{"compound": "rhombohedral Al2 Ga1 Lu2 N5", "space_group": "R-3m", "method": "TASK", "calculated band gap Eg [eV]": 2.00}
{"compound": "tetragonal Pd2 Ti1", "space_group": "I4/mmm", "system": "-3% axial strain along [001] at fixed cross-section", "method": "DFT-HSE06", "calculated band gap Eg [eV]": 0.00}
{"compound": "orthorhombic C2 Ti1 V2", "space_group": "Immm", "method": "DFT (LDA)", "calculated band gap Eg [eV]": 0.00}
{"compound": "orthorhombic As3 B1 Ga2", "space_group": "Imm2", "system": "lattice fixed to that of Ga2BP3", "method": "DFT-r2SCAN", "calculated band gap Eg [eV]": 0.71}
{"compound": "hexagonal Mg1 N1 Sc2", "space_group": "P63/mmc", "method": "DFT-HSE06", "calculated band gap Eg [eV]": 0.00}
{"compound": "monoclinic O6 Pb2 Sb1 Y1", "space_group": "C2/m", "method": "DFT (LDA)", "calculated band gap Eg [eV]": 2.21}
{"compound": "tetragonal Ag2 Eu1 Si2", "space_group": "I4/mmm", "method": "PBEsol+U", "calculated band gap Eg [eV]": 0.00}
{"compound": "rhombohedral Br3 In1 Tl1", "space_group": "R3", "method": "evGW0@PBEsol", "calculated band gap Eg [eV]": 2.30}
{"compound": "tetragonal Al1 As1 In2 P2", "space_group": "I-4m2", "system": "-0.8% (001) biaxial strain", "method": "DFT-HSE06", "calculated band gap Eg [eV]": 1.74}
{"compound": "monoclinic Li1 N3", "space_group": "C2/m", "method": "sX-LDA", "calculated band gap Eg [eV]": 4.60}
{"compound": "Al2ZnSnN4", "space_group": "Pm", "method": "HSEsol", "calculated band gap Eg [eV]": 2.04}
{"compound": "tetragonal Ge1 Mg4 Se5", "space_group": "I4/m", "system": "+1% (001) biaxial strain", "method": "TPSS", "calculated band gap Eg [eV]": 1.26}
{"compound": "orthorhombic O5 Ta2", "space_group": "Cmmm", "method": "TASK", "calculated band gap Eg [eV]": 3.19, "experiment": "O5 Ta2 (phase not stated): band gap = 4.0 eV (approximate)"}
{"compound": "beta-BaZrP2O8", "method": "r2SCANh+SOC", "calculated band gap Eg [eV]": 5.47}
{"compound": "tetragonal Al2 Au1 Na1 Se4", "space_group": "I-4", "method": "DD-RSH-CAM", "calculated band gap Eg [eV]": 2.53}
{"compound": "Mg2HfTiN4", "space_group": "P2/m", "method": "B3PW91", "calculated band gap Eg [eV]": 1.97}
{"compound": "Janus SnSSe", "space_group": "P3m1", "system": "+3% uniaxial strain along [11-20], other dimensions held", "method": "HSE06+D3(BJ)", "calculated band gap Eg [eV]": 1.55, "experiment": "SnSSe (alloy, P-3m1): band gap = 1.59 eV (nanostructure, diffuse reflectance)"}
{"compound": "tetragonal Co1 Si2 V1 Zr1", "space_group": "I-4m2", "method": "r2SCAN+rVV10", "calculated band gap Eg [eV]": 0.00}
{"compound": "orthorhombic Ga1 Mg1 Ru1", "space_group": "Cmcm", "method": "DFT-HSE06", "calculated band gap Eg [eV]": 0.00}
{"compound": "trigonal In1 S1 Sb1 Se2", "space_group": "P3m1", "system": "+3% [11-20]/[1-100] shear strain", "method": "DD-RSH-CAM", "calculated band gap Eg [eV]": 0.79}
{"compound": "Pb2Sb2O4BrCl", "space_group": "Amm2", "system": "-0.8% uniaxial strain along [001]", "method": "DFT-HSE06", "calculated band gap Eg [eV]": 2.80}
{"compound": "marcasite FeS2", "space_group": "Pnnm", "system": "+1.5% (001) biaxial strain, out-of-plane dimension fixed", "method": "WC", "calculated band gap Eg [eV]": 0.78}
{"compound": "cubic Al3 Cu1", "space_group": "Pm-3m", "system": "lattice fixed to that of TiAl3", "method": "WC", "calculated band gap Eg [eV]": 0.00}
{"compound": "orthorhombic Au1 La1 Pd4", "space_group": "Cmmm", "system": "lattice fixed to that of LaPd4Cu", "method": "r2SCAN+SOC", "calculated band gap Eg [eV]": 0.00}